## As₂Ga₃In₂N₃ [R3m]
r2SCAN results
remark: without LO-TO splitting
top zone-centre optical mode: 636 cm^-1

## D03 Fe₃Ge
r2SCAN+rVV10 results
V/N: 11.8 Å³ per atom
measured: Fe3Ge (P63/mmc): volume = 12.21 Å³/atom (diffraction)